First-principles data

Compound	Space group	Case	Theory	Remark	Result	lab value
rhombohedral ordered AlP0.5As0.5	R3m, no. 160	-	r2SCAN+D3(BJ)	-	polycrystalline shear wave velocity 3.952 km s⁻¹; Debye temperature derived from elastic moduli 471.1 K	-
Zr2Ni2ZnGe	Amm2	-1% uniaxial strain along [010]	DFT (PBE)	-	cell parameter a 8.225 Å; unit-cell parameter b 5.078 Å; cell parameter along the c axis 8.831 Å; mass density 7.886 g/cm^3; average nearest-neighbor distance 2.603 Å; distance from zirconium to the closest atom in its first coordination shell 2.830 Å	-
orthorhombic Sn2CoSi	Cmce, no. 64	-	DFT (PBE)	-	ΔEf 0.0 eV atom⁻¹	-
cubic caesium lead bromide	-	uniaxially strained by +2.4% along [110], zero transverse strain	DFT (PBE)	-	calculated band-gap energy 1.8 eV	-
beta-YPS	-	-3% isotropic strain within the (100) plane	r2SCAN meta-GGA	-	cell parameter a 7.013 Å; unit-cell parameter b 8.724 Å; cell parameter along the c axis 4.594 Å; mass density 4.154 g/cm^3; average nearest-neighbor distance 1.730 Å; distance from oxygen to the closest atom in its first coordination shell 1.611 Å	Y2Si2O7 (C2/m): a = 6.9, b = 8.98, c = 4.72 Å (on the paper's own axes); unstrained Y2Si2O7 (keiviite, monoclinic, thortveitite group, C2/m): density = 4.05 g/cm³
rhombohedral CaBaF2Br2	R3m, no. 160	-	PBE+D3	-	average electron effective mass 0.51 mₑ	-
wurtzite indium monophosphide	-	+1.6% [1-100] uniaxial strain	DFT (PBEsol)	-	cell parameter a 4.194 Å; cell parameter along the c axis 6.789 Å; mass density 4.734 g/cm^3; average nearest-neighbor distance 2.548 Å; distance from phosphorus to the closest atom in its first coordination shell 2.548 Å; longest P bond length in the first coordination shell 2.558 Å	InP (P63mc): a = 4.142, c = 6.801 Å (nanostructure, X-ray diffraction); unstrained InP (F-43m): density = 4.81 g/cm³
tetragonal Na4AsBr	I4/mmm, no. 139	-2% isotropic strain within the (001) plane	DFT-LDA	-	strain energy per atom 3.418 meV/atom; average in-plane stress (σxx + σyy)/2 (tensile > 0) -1.033 GPa	-
tetragonal AlCuAg2	I-4m2, no. 119	-	DFT (PBEsol)	-	atomic volume 15 Å³ per atom	-
orthorhombic Bi4Cu7Mn	Amm2, no. 38	-	SevenNet-l3i5 (machine-learned potential)	doubtful: it relaxed to a cell whose proportions differ from the given one's by over 8%	lowest zone-centre optic mode frequency (negative when imaginary) 38.99 1/cm	-
tetragonal Nb3Ca2NaO10	P4/mmm, no. 123	-	DFT (PBE)	doubtful	orientationally averaged effective hole mass (harmonic average) 2.397 mₑ	-
hexagonal MoCrN2	P-6m2, no. 187	same cell size and shape as TiMoN2	rSCAN	-	mean density of states in a window of roughly ±0.2 eV centred on EF 0.507 states/eV per atom; average Fermi velocity 2.713 10⁵ m/s; degree of spin polarisation around EF 48.46 %; maximum local spin moment 3.161 μ_B	-
HgGa2S4	P1	-	DFT (PBEsol)	-	ΔEf -0.5 eV atom⁻¹	-
hexagonal Ba3B2V3O12	P-62m, no. 189	-	PBE+U	-	cell parameter a 8.886 Å; cell parameter along the c axis 3.777 Å	-
monoclinic MnCuO2F2	P2_1/c, no. 14	-	PBE+U	-	cell parameter a 7.276 Å; unit-cell parameter b 5.005 Å; cell parameter along the c axis 7.189 Å; lattice parameter β (conventional cell) 102.2 deg	-
aluminium nitride	-	-1.6% isotropic strain within the (0001) plane	DFT-LDA	without LO-TO splitting	highest optical phonon frequency at Γ 747 1/cm	AlN (F-43m): highest zone-centre phonon = 646 cm⁻¹ (film, infrared spectroscopic ellipsometry)
Fe5Pt3Ni2	P4/mmm	-0.75% uniaxial strain along [100]	DFT (PBEsol)	-	cell parameter along the c axis 18.15 Å; mass density 13.08 g/cm^3; average nearest-neighbor distance 2.541 Å; distance from nickel to the closest atom in its first coordination shell 2.493 Å; longest Ni bond length in the first coordination shell 2.631 Å; mean lateral strain ε_lat 0.194 %	-
trigonal CrSSe	P3m1, no. 156	-3% isotropic strain within the (0001) plane	DFT-LDA	-	mean density of states in a window of roughly ±0.2 eV centred on EF 0.649 states/eV per atom; average Fermi velocity 2.787 10⁵ m/s; degree of spin polarisation around EF 78.58 %; maximum local spin moment 2.196 μ_B	-
L12 Rh3Hf	-	-1.2% isotropic strain within the (001) plane	r2SCAN meta-GGA	-	lowest zone-centre optic mode frequency (negative when imaginary) 131.7 1/cm	-
orthorhombic Zr2SrBaO6	Amm2, no. 38	+2.4% [001] uniaxial strain	DFT (PBEsol)	-	strain energy per atom 4.830 meV/atom; applied uniaxial stress (σ > 0 for tension) 4.430 GPa	-
orthorhombic CuAl2	Immm, no. 71	-	DFT (PBE)	-	atomic volume 15 Å³ per atom	CuAl2 (I4/mcm): volume = 14.96 Å³/atom (diffraction)
trigonal AlTi3HfN3	P-3m1, no. 164	+1% [0001] uniaxial strain	CHGNet 0.3.0 (machine-learned potential)	-	strain energy per atom 0.431 meV/atom; applied uniaxial stress (σ > 0 for tension) 1.184 GPa	-
CuAu-ordered In0.5Ga0.5Sb	P-4m2, no. 115	-	DFT (PBEsol)	-	incompressibility 47 GPa	-
Na2YAuCl6	Fm-3m	-	optB88-vdW	-	atomic volume 30 Å³ per atom	-